DFT results

wurtzite aluminum phosphide (space group P6_3mc) by DFT (PBE) -> length of lattice vector a 3.890 Å, lattice parameter c 6.386 Å, volumetric mass density 2.299 g/cc, mean distance to the closest neighbouring atom 2.384 Å, shortest Al–X distance (X any atom) 2.384 Å [observed: AlP (F-43m): density = 2.42 g/cm³]
ordered Rb0.5K0.5CoF3 (space group P4/mmm) by PBE+U -> length of lattice vector a 5.877 Å, lattice parameter c 4.134 Å
V6AlSb (space group Pm-3), -1.5% biaxial strain in the (111) plane by DFT (PBE) -> length of lattice vector a 4.868 Å, volumetric mass density 6.549 g/cc, mean distance to the closest neighbouring atom 2.431 Å, shortest Al nearest-neighbour distance 2.689 Å, distance from aluminum to the furthest atom in its first coordination sphere 2.711 Å, perpendicular strain ε⊥ along the (111) normal 2.331 %
1T-hafnium diselenide (space group P-3m1) by PBE+D3(BJ) -> length of lattice vector a 3.715 Å, lattice parameter c 6.067 Å, volumetric mass density 7.704 g/cc, mean distance to the closest neighbouring atom 2.669 Å, shortest Hf nearest-neighbour distance 2.669 Å, distance from hafnium to the furthest atom in its first coordination sphere 2.669 Å [observed: a = 3.742, c = 6.16 Å, density = 7.46 g/cm³]
Si3Ge2Sn (space group P3m1), +2.4% biaxial strain in the (0001) plane by DFT (PBEsol) -> length of lattice vector a 4.128 Å, lattice parameter c 9.790 Å, volumetric mass density 4.002 g/cc, mean distance to the closest neighbouring atom 2.444 Å, shortest Si nearest-neighbour distance 2.403 Å, distance from silicon to the furthest atom in its first coordination sphere 2.602 Å
Mg7La (space group P4/mmm), -1% biaxial strain in the (001) plane by DFT (PBEsol) -> length of lattice vector a 4.920 Å, lattice parameter c 8.057 Å, volumetric mass density 2.631 g/cc, mean distance to the closest neighbouring atom 3.134 Å, shortest La nearest-neighbour distance 3.278 Å, distance from lanthanum to the furthest atom in its first coordination sphere 3.479 Å
RuNiSi2 (space group P21) by DFT-LDA -> length of lattice vector a 4.536 Å, unit cell dimension b 4.580 Å, lattice parameter c 4.538 Å, volumetric mass density 7.606 g/cc, mean distance to the closest neighbouring atom 2.354 Å, cell angle beta (conventional cell) 90.05 degrees
BaInCoO4 (space group P2_12_12_1) by PBE+U -> length of lattice vector a 5.869 Å, unit cell dimension b 6.493 Å, lattice parameter c 12.90 Å
Ge3C (space group P63mc), +1.5% biaxial strain in the (0001) plane by DFT (PBE) -> length of lattice vector a 3.712 Å, lattice parameter c 12.25 Å, volumetric mass density 5.225 g/cc, mean distance to the closest neighbouring atom 2.156 Å, shortest C nearest-neighbour distance 2.012 Å, distance from carbon to the furthest atom in its first coordination sphere 2.220 Å
BaTi3O6 (space group P4/mmm), at 6 GPa by DFT (PBE) -> length of lattice vector a 3.924 Å, lattice parameter c 7.637 Å, volumetric mass density 5.323 g/cc, mean distance to the closest neighbouring atom 2.067 Å, shortest Ba nearest-neighbour distance 2.775 Å, distance from barium to the furthest atom in its first coordination sphere 2.893 Å
Ru2PtNi (space group P4mm), -1.2% biaxial strain in the (001) plane by DFT (PBE) -> length of lattice vector a 2.664 Å, lattice parameter c 7.558 Å, volumetric mass density 14.11 g/cc, mean distance to the closest neighbouring atom 2.627 Å, shortest Ni nearest-neighbour distance 2.608 Å, distance from nickel to the furthest atom in its first coordination sphere 2.673 Å
PbGe2C (space group P3m1), -2% biaxial strain in the (0001) plane by rev-vdW-DF2 -> length of lattice vector a 3.178 Å, lattice parameter c 8.953 Å, volumetric mass density 7.730 g/cc, mean distance to the closest neighbouring atom 2.199 Å, shortest Pb nearest-neighbour distance 2.883 Å, distance from lead to the furthest atom in its first coordination sphere 3.178 Å
Al3BN4 (space group P3m1) by DFT-LDA -> length of lattice vector a 2.971 Å, lattice parameter c 9.614 Å, volumetric mass density 3.339 g/cc, mean distance to the closest neighbouring atom 1.749 Å
TiMoN2 (space group P-6m2) by DFT (PBE) -> length of lattice vector a 2.866 Å, lattice parameter c 5.578 Å, volumetric mass density 7.190 g/cc, mean distance to the closest neighbouring atom 2.154 Å, shortest Mo nearest-neighbour distance 2.144 Å, distance from molybdenum to the furthest atom in its first coordination sphere 2.144 Å
otavite (cadmium carbonate) (space group R-3c), +3% biaxial strain in the (0001) plane by DFT (PBEsol) -> length of lattice vector a 5.109 Å, lattice parameter c 15.46 Å, volumetric mass density 4.916 g/cc, mean distance to the closest neighbouring atom 1.504 Å, shortest C nearest-neighbour distance 1.298 Å, distance from carbon to the furthest atom in its first coordination sphere 1.298 Å [observed: unstrained CdCO3 (R-3c): a = 4.92, c = 16.295 Å (powder XRD); unstrained CdCO3 (otavite, R-3c): density = 5.03 g/cm³]
TaW2MoP4 (space group Pmm2), +3% uniaxial strain along [100] by DFT (PBE) -> length of lattice vector a 3.358 Å, unit cell dimension b 6.422 Å, lattice parameter c 5.617 Å, volumetric mass density 10.54 g/cc, mean distance to the closest neighbouring atom 2.475 Å, shortest W nearest-neighbour distance 2.478 Å
SbFeO3 (space group R3c) by DFT (PBEsol) -> length of lattice vector a 5.560 Å, lattice parameter c 13.83 Å, volumetric mass density 6.070 g/cc, mean distance to the closest neighbouring atom 1.953 Å, shortest Fe nearest-neighbour distance 1.920 Å, distance from iron to the furthest atom in its first coordination sphere 2.144 Å
Sc2GeSiO7 (space group Cm), +1.6% biaxial strain in the (010) plane by DFT (PBE) -> length of lattice vector a 6.668 Å, unit cell dimension b 8.544 Å, lattice parameter c 4.940 Å, volumetric mass density 3.662 g/cc, mean distance to the closest neighbouring atom 1.770 Å, shortest Si nearest-neighbour distance 1.628 Å
NbWO4 (space group I-4m2) by DFT (PBE) -> length of lattice vector a 4.002 Å, lattice parameter c 8.561 Å, volumetric mass density 8.253 g/cc, mean distance to the closest neighbouring atom 2.001 Å
Mg3Ag13 (space group P4mm) by DFT (PBEsol) -> length of lattice vector a 4.069 Å, lattice parameter c 16.28 Å, volumetric mass density 9.091 g/cc, mean distance to the closest neighbouring atom 2.861 Å, shortest Mg nearest-neighbour distance 2.857 Å, distance from magnesium to the furthest atom in its first coordination sphere 2.904 Å
Rb4CaNi3F12 (space group R-3m) by PBE+U -> length of lattice vector a 6.108 Å, lattice parameter c 30.25 Å
tungsten disulfide, two-dimensional structure by DFT (PBEsol) -> length of lattice vector a 3.154 Å, unit cell dimension b 5.655 Å, mean distance to the closest neighbouring atom 2.407 Å, thickness between the outermost atoms 3.479 Å, shortest W nearest-neighbour distance 2.384 Å, distance from tungsten to the furthest atom in its first coordination sphere 2.747 Å
TiCrN2 (space group R-3m), at 3 GPa by DFT (PBEsol) -> length of lattice vector a 2.970 Å, lattice parameter c 13.77 Å, volumetric mass density 6.056 g/cc, mean distance to the closest neighbouring atom 2.053 Å, shortest N nearest-neighbour distance 2.043 Å, distance from nitrogen to the furthest atom in its first coordination sphere 2.084 Å
ordered PtNiGe0.5Si1.5 (space group Pm) by DFT (PBEsol) -> length of lattice vector a 5.384 Å, unit cell dimension b 3.475 Å, lattice parameter c 5.847 Å, volumetric mass density 10.09 g/cc, mean distance to the closest neighbouring atom 2.327 Å, cell angle beta (conventional cell) 90.33 degrees
D022 tantalum trialuminide (space group I4/mmm) by DFT (PBEsol) -> length of lattice vector a 3.834 Å, lattice parameter c 8.513 Å, volumetric mass density 6.949 g/cc, mean distance to the closest neighbouring atom 2.711 Å [observed: a = 3.842, c = 8.553 Å (diffraction), density = 7.02 g/cm³ (given as specific gravity)]
FeCoB (space group Amm2), +1.5% uniaxial strain along [100] by DFT (PBE) -> length of lattice vector a 7.203 Å, unit cell dimension b 4.196 Å, lattice parameter c 7.062 Å, volumetric mass density 7.816 g/cc, mean distance to the closest neighbouring atom 2.099 Å, shortest Fe nearest-neighbour distance 2.143 Å
Sr2RuHfO6 (space group P4/mmm), at 8 GPa by DFT (PBE) -> length of lattice vector a 3.996 Å, lattice parameter c 8.000 Å, volumetric mass density 7.161 g/cc, mean distance to the closest neighbouring atom 2.144 Å, average Hf-site bond length (6 nearest neighbors) 2.011 Å
Sn5Cu3O8 (space group P4mm), -2.25% biaxial strain in the (001) plane by rev-vdW-DF2 -> length of lattice vector a 3.748 Å, lattice parameter c 18.39 Å, volumetric mass density 5.863 g/cc, mean distance to the closest neighbouring atom 2.095 Å, shortest O nearest-neighbour distance 1.920 Å, distance from oxygen to the furthest atom in its first coordination sphere 2.237 Å
LaCuO2 (space group P3m1) by DFT (PBE) -> length of lattice vector a 4.082 Å, lattice parameter c 4.712 Å, volumetric mass density 5.724 g/cc, mean distance to the closest neighbouring atom 2.250 Å
Eu5Ru3Al2 (space group I2_13) by PBE+U -> length of lattice vector a 10.06 Å
ordered Hf0.5Zr0.5SiO4 (space group I-4m2) by DFT (PBEsol) -> length of lattice vector a 6.608 Å, lattice parameter c 5.986 Å, volumetric mass density 5.767 g/cc, mean distance to the closest neighbouring atom 1.720 Å, shortest Zr nearest-neighbour distance 2.122 Å, distance from zirconium to the furthest atom in its first coordination sphere 2.262 Å
Al5GaN6 (space group P31m), -4.5% uniaxial strain along [0001] by DFT (PBEsol) -> length of lattice vector a 5.468 Å, lattice parameter c 4.799 Å, volumetric mass density 3.858 g/cc, mean distance to the closest neighbouring atom 1.883 Å, shortest Al nearest-neighbour distance 1.877 Å, distance from aluminum to the furthest atom in its first coordination sphere 1.890 Å